- SrFeO$_2$F (Ima2): r2SCAN largest atom-resolved magnetic moment 3.64 μB, μ$_{0M}$ 0.00 T, ferromagnetic stabilization energy relative to the lowest competing magnetic order -382 meV per magnetic atom
- VCoB$_2$ (Amm2): r2SCAN (remark: the magnetic order is undecided) largest atom-resolved magnetic moment 1.06 μB, μ$_{0M}$ 0.52 T, absolute spin polarisation at the Fermi level 11 %, ferromagnetic stabilization energy relative to the lowest competing magnetic order 1.7 meV per magnetic atom
- CoTaTe (P4/nmm): r²SCAN+rVV10 (remark: the magnetic order is undecided) largest atom-resolved magnetic moment 0.95 μB, μ$_{0M}$ 0.09 T, absolute spin polarisation at the Fermi level 32 %, ferromagnetic stabilization energy relative to the lowest competing magnetic order 2 meV per magnetic atom
- MnTiO$_3$ (R3c): r2SCAN largest atom-resolved magnetic moment 4.06 μB, μ$_{0M}$ 0.00 T, ferromagnetic stabilization energy relative to the lowest competing magnetic order -43 meV per magnetic atom [experiment: ordered moment = 3.9 μB (for Mn, 2 K, neutron diffraction)]
- PaMnSi$_3$ (I4mm): r2SCAN (remark: the magnetic order is undecided) largest atom-resolved magnetic moment 0.35 μB, μ$_{0M}$ 0.00 T, absolute spin polarisation at the Fermi level 0.0 %, ferromagnetic stabilization energy relative to the lowest competing magnetic order -2 meV per magnetic atom
- Ba$_2$Mn$_3$CoAs$_4$ (P4$_2$/nnm): r2SCAN largest atom-resolved magnetic moment 3.88 μB, μ$_{0M}$ 0.00 T, ferromagnetic stabilization energy relative to the lowest competing magnetic order -241.6 meV per magnetic atom
- BaSrNbMoO$_6$ (I$\bar{4}$): r²SCAN+rVV10 largest atom-resolved magnetic moment 1.33 μB, μ$_{0M}$ 0.00 T, absolute spin polarisation at the Fermi level 0.0 %, ferromagnetic stabilization energy relative to the lowest competing magnetic order -193.2 meV per magnetic atom
- Co$_3$(BO$_3$)$_2$ kotoite: r²SCAN+U largest atom-resolved magnetic moment 2.63 μB
- TiCo2Zn (Fm-3m): r2SCAN largest atom-resolved magnetic moment 1.15 μB, μ$_{0M}$ 0.00 T, absolute spin polarisation at the Fermi level 0.0 %, ferromagnetic stabilization energy relative to the lowest competing magnetic order -40 meV per magnetic atom
- ThCo$_2$As$_2$ (P4/nmm): r2SCAN (remark: the magnetic order is undecided) largest atom-resolved magnetic moment 1.02 μB, μ$_{0M}$ 0.00 T, absolute spin polarisation at the Fermi level 0.0 %, ferromagnetic stabilization energy relative to the lowest competing magnetic order -1 meV per magnetic atom
- Li$_2$Sr$_2$MnN$_4$ (Cc): r2SCAN largest atom-resolved magnetic moment 0.81 μB, μ$_{0M}$ 0.09 T, absolute spin polarisation at the Fermi level 100 %, ferromagnetic stabilization energy relative to the lowest competing magnetic order 11 meV per magnetic atom
- Ca$_2$VO$_4$ (P4$_2$/ncm): HSE06 largest atom-resolved magnetic moment 0.76 μB, μ$_{0M}$ 0.00 T, ferromagnetic stabilization energy relative to the lowest competing magnetic order -50 meV per magnetic atom
- LiFe$_6$Ge$_6$ (P6/mmm): r2SCAN largest atom-resolved magnetic moment 2.39 μB, μ$_{0M}$ 0.00 T, absolute spin polarisation at the Fermi level 0.0 %, ferromagnetic stabilization energy relative to the lowest competing magnetic order -36.8 meV per magnetic atom
- Li$_2$CoCrO$_4$ (R$\bar{3}$m): PBE+U largest atom-resolved magnetic moment 2.41 μB, μ$_{0M}$ 0.00 T, ferromagnetic stabilization energy relative to the lowest competing magnetic order -61 meV per magnetic atom
- K$_2$MoF$_6$ (C2/m): r²SCAN+U (remark: the magnetic order is undecided) largest atom-resolved magnetic moment 1.09 μB, μ$_{0M}$ 0.14 T, ferromagnetic stabilization energy relative to the lowest competing magnetic order 0.0 meV per magnetic atom
- La3GdO4Cl4 (Pmm2): r2SCAN largest atom-resolved magnetic moment 6.86 μB, μ$_{0M}$ 0.00 T, ferromagnetic stabilization energy relative to the lowest competing magnetic order 0.0 meV per magnetic atom